Computed values

Crystal; Space group; Method; Remark; Compression modulus [GPa]; expt.
ZnHgSSe; #160; DFT-PBE; -; 53; -
SnSb7; #160; r2SCAN+D3(BJ); -; 38; -
SnGeS2; #123; DFT (LDA); -; 70; -
PbSi5C6; #156; GFN1-xTB (tight binding); -; 184; -
Ga3PAsSb; #156; PET-MAD-S 1.6 (machine-learned potential); -; 62; -
AlCoMoTi; #216; EAM (force field); -; 117; -
AlGaInP3; #8; PET-OMat-S+D3(BJ) (machine-learned potential); -; 77; -
kappa-AlFe3C; #221; DFT-PBEsol; doubtful; 237; -
Ca3NF3; #221; PET-MAD-S 1.6 (machine-learned potential); -; 82; -
zinc-blende GaAs; F-43m; DFT-PBEsol; -; 69; bulk modulus 75.5 GPa (300 K, adiabatic)
beta-AlNi; -; AM05; -; 177; bulk modulus 158 GPa
ZrSiS; #129; DFT-PBEsol; -; 141; bulk modulus 141 GPa (tetragonal PbFCl-type, high-pressure synchrotron XRD)